Computed values

r²SCAN gives trigonal RbLiCuPO₄ (P3₂, trigonal) an E_form of -2.02 eV per atom. HSE predicts that In8Te12S3 (C2/c) has a calculated band gap of 1.64 eV. HSE gives MgPt2Ga2 (P-3m1) a net spin moment of 0.00 Bohr magnetons per atom. r²SCAN predicts that rhombohedral TiVO₃ (R3̄, rhombohedral) has an E_form of -2.99 eV per atom. r²SCAN gives rhombohedral Ag₆Ti₂SnS₉ (R3, rhombohedral) a calculated band gap of 0.68 eV. Experimentally, NiCr2O4 (phase not stated) has a formation enthalpy of -1374.1 kJ/mol, or -2.0345 eV/atom (298 K). r²SCAN+U gives orthorhombic nickel(II) chromite (Imma, orthorhombic) an E_form of -2.03 eV per atom. Experiment gives Al4SiC4 (P63mc) a density of 3.03 g/cm³ (hexagonal). r²SCAN+rVV10 predicts that alpha-Al₄SiC₄ has a mass per unit volume of 3.04 g/cm3, a decomposition energy (negative if stable) of 51 meV per atom and a cohesive energy of 5.82 eV per atom. r²SCAN predicts that orthorhombic Be₄CdPo₃Te₂ (Imm2, orthorhombic) has an incompressibility of 49 GPa. r²SCAN gives orthorhombic BaLaYSiO₃N₂ (Fmmm, orthorhombic) an E_form of -2.61 eV per atom. r²SCAN, without spin-orbit coupling, over all directions predicts that BeSiN2 (Pca21) has a CBM effective mass of 0.57 m₀. In experiments on CaGeO3 (Pnma), the volume is 10.32 Å³/atom (diffraction). HSE gives rhombohedral calcium metagermanate (R3̄, rhombohedral) a volume of 11.6 Å3/atom. r²SCAN+rVV10 predicts that monoclinic Pb₂UO₅(001) surface (C2/c, monoclinic) (against: water) has an ionisation energy I at the semilocal level of 5.62 eV and a semilocal EA of 3.83 eV.